crystal  symmetry  system  experiment  theory  volume [Å³ per atom]
Al₄Pt₃IrSr₂  P-4m2  -  -  PET-OMAD-S (machine-learned potential)  19.0
CrCoLi₂O₄  C2/m  -  -  PBEsol  8.2
orthorhombic calcium zirconate  -  -  volume 12.87 Å³/atom (diffraction)  rigid-ion Morse (force field)  12.9
Ca₄As₂HBr  R3m  R3m-type order, 30% pairs of dissimilar atoms  -  PET-OMat-S (machine-learned potential)  26.3